[DFT (r2SCAN)] hexagonal-diamond germanium (remark: without LO-TO splitting): highest-frequency Γ mode without LO–TO splitting = 297 cm^-1 [measured: highest zone-centre phonon 299 cm⁻¹ (4-layer polytype, powder, Raman)]
[DFT-PBE] ordered Ga0.5Al0.5Sb0.75As0.25 [#5]: reciprocal of the direction-averaged inverse hole effective mass = 0.068 mₑ, total-energy difference E − E(ordered Fmm2) = -0.557 meV/atom